Simulation summary

Within DFT-PBEsol, the (11-20) surface of SnGe4SSe4 [R3m] (7.9 Å film) is found to have an electron affinity of 4.07 eV.

A neutral He interstitial in Y2RhAl8 [P4/mmm] (33-atom cell, from the pure elements) was studied in SCAN+rVV10 (remark: doubtful: it includes the strain energy of another functional's geometry), where its defect formation energy equals 1.37 eV.

Neutral antisite Ta on the W sublattice (TaW) (site 2 of 2) in tantalum tungsten nitride TaW4N5 [P-6m2] (supercell size: 40 atoms, reference: pure elements) was studied in DFT-r2SCAN, where its defect formation energy equals -2.40 eV.

The (10-10) surface of U-Pt compound UPt3 [P63/mmc] (9.8 Å thick layer) was studied in HISS, where its computed band gap equals 0.00 eV. Measurements on bulk UPt3 (P63/mmc) find a band gap of 0 eV (a metal, no gap).

The (1 0 0) surface of Ru-Pt-Pd compound RuPt4Pd3 [I4/mmm] (9.7 Å thick layer) was studied in r²SCAN+SOC, where its computed band gap equals 0.00 eV.

Within DFT-PBEsol, Ni substituting for Co in IrRhCoCu [P3m1] (1 in 9) is found to have a substitution energy of 0.15 eV.

Within optB88-vdW, Ge replacing Al (GeAl) in Sc-Ni-Al compound ScNiAl [P31m] (site fraction 1/9) is found to have a density of states within about 0.4 eV of the Fermi level of 0.668 states/eV per atom.

The (101) surface of Ca3Al2O6 [I4/mmm] (10.8 Å film) was studied in vdW-DF3-opt1, where its electron affinity equals 2.44 eV.